According to DFT-PBEsol, monoclinic MoO2 (P21/c) has a net spin moment of 0.00 μB per atom. As measured, HfCo (Pm-3m) has a formation enthalpy of -85.6 kJ/mol (298 K, direct synthesis calorimetry). According to DFT (LDA), B2 HfCo (No. 221) has a formation enthalpy of -0.42 eV/atom. Measurements on MnPSe3 (R-3) find an ordered moment of 4.67 μB (for Mn, give or take 0.15, at 15 K, by neutron total scattering, on a powder). At the r2SCAN0 level, MnPSe3 (R-3) shows a spin magnetic moment of Mn of 4.57 μB. Measurements on FePt (P4/mmm) find a formation enthalpy of -45.9 kJ/mol, or -0.238 eV per atom (give or take 0.02). According to DFT-PBEsol, fct FePt has a formation enthalpy of -0.19 eV/atom.